DFT results

## ordered Mg0.25Hg0.75S0.5Se0.5 (Fmm2, No. 42)
PET-OMAD-S (machine-learned potential) results
Voigt–Reuss–Hill shear modulus: 14.35 GPa
Hill-averaged Young's modulus: 39.46 GPa
Poisson's ratio (Hill): 0.376
polycrystalline longitudinal elastic wave velocity vl: 3.276 km/s
transverse elastic wave velocity in the polycrystal: 1.462 km/s
Debye temperature derived from elastic moduli: 165.3 K

## HMnOI (Cmc2_1, No. 36)
PBEsol results
ΔHf: -0.86 eV per atom

## BiNa5O5 (C2/m, No. 12)
r2SCAN results
a-axis lattice constant: 10.83 Å
lattice constant b: 4.526 Å
unit-cell parameter c: 6.496 Å
crystallographic density Dx: 4.448 g/cm3
average nearest-neighbour interatomic distance: 2.206 Å
lattice parameter β (conventional cell): 108.6 °

## Ga2Hf6Si (P4/mmm, No. 123)
MACE-MPA-0 (machine-learned potential) results
frequency of the lowest Γ-point optical mode (negative values denote imaginary frequencies): 29.11 cm^-1

## SnIn2MgN4 (Pmm2, No. 25)
BLYP results
remark: doubtful: it includes the strain energy of another functional's geometry
ΔHf: 0.10 eV per atom

## Ga3Rh2Fe (P4/mmm, No. 123)
HSE06 results
K0: 212 GPa

## B20 FeSi
PBEsol results
a-axis lattice constant: 4.406 Å
crystallographic density Dx: 6.518 g/cm3
average nearest-neighbour interatomic distance: 2.260 Å
minimum Fe–neighbor distance d_min: 2.260 Å
measured: a = 4.48 Å (fersilicite), density = 6.18 g/cm³

## ordered Ta8CuAuAl0.5Ga1.5 (I422, No. 97), at 3 GPa
r2SCAN results
relative volume change: -1.381 %

## Au2BaF12 (P-4m2, No. 115)
rev-vdW-DF2 results
remark: doubtful
average electron effective mass: 1.63 m_0

## ordered Cd0.5Zn0.5S0.5Se0.5 (R3m, No. 160)
PBE0 results
calculated band gap Eg: 2.45 eV
measured: Cd0.5Zn0.5S0.5Se0.5 (wurtzite, P63mc): band gap = 2.45 eV (film, 300 K, optical transmission)

## VMnPd6 (P4/mmm)
LDA results
density of electronic states g(E) within roughly 0.2 eV on either side of the Fermi level: 0.615 states/eV per atom
DOS spin polarization near EF: 32.38 %
maximum site-projected spin moment: 3.720 Bohr magnetons

## LiNaGeTeO6 (R3, No. 146), -2% biaxial strain in the (0001) plane
HSE06 results
average electron effective mass: 0.49 m_0

## ordered In0.75Al0.25P0.5Sb0.5 (C2, No. 5)
HSE06 results
calculated band gap Eg: 0.70 eV

## In2Pb2O5 (Immm, No. 71)
SOGGA results
average electron effective mass: 0.89 m_0

## CdCaO2 (P4/mmm, No. 123)
vdW-DF2 results
K0: 106 GPa

## Bi2Sr2Se7 (Imma, No. 74)
SevenNet-0 (machine-learned potential) results
cell volume per atom: 31.6 Å³/atom

## Ge2AlTaO6 (R-3, No. 148)
r²SCAN+rVV10 results
calculated band gap Eg: 2.35 eV

## Ga2CuAgO4 (P-6m2)
PBEsol results
remark: doubtful
mean high-frequency relative permittivity: 6.128
direction-averaged n(0): 2.475

## Fe3VZr2 (R-3m, No. 166), spins up-up-down
PBEsol results
a-axis lattice constant: 5.072 Å
unit-cell parameter c: 11.20 Å
crystallographic density Dx: 8.005 g/cm3
average nearest-neighbour interatomic distance: 2.493 Å

## C4Se6 (P2_1/c, No. 14)
r²SCAN+D3(BJ) results
remark: doubtful: it relaxed to a cell whose proportions differ from the given one's by over 8%
hole effective mass (harmonic mean over directions): 1.928 m_0

## Hg3SbI3 (Pm)
HSE06 results
remark: doubtful: it includes the strain energy of another functional's geometry
ΔHf: -0.35 eV per atom

## VSn2Se6 (C2/m), +3% uniaxial strain along [010], other dimensions held
r²SCAN+D3(BJ) results
density of electronic states g(E) within roughly 0.2 eV on either side of the Fermi level: 0.326 states/eV per atom
DOS spin polarization near EF: 74.91 %
maximum site-projected spin moment: 1.433 Bohr magnetons
E_strain: 6.313 meV/atom
σ_uniaxial (tensile > 0): 2.820 GPa

## PtRu (P4/mmm, No. 123), +3.38% shear strain between [001] and [100]
vdW-DF-C09 results
calculated band gap Eg: 0.00 eV

## Al7P4Sb3 (R3m, No. 160)
HSE06 results
calculated band gap Eg: 0.87 eV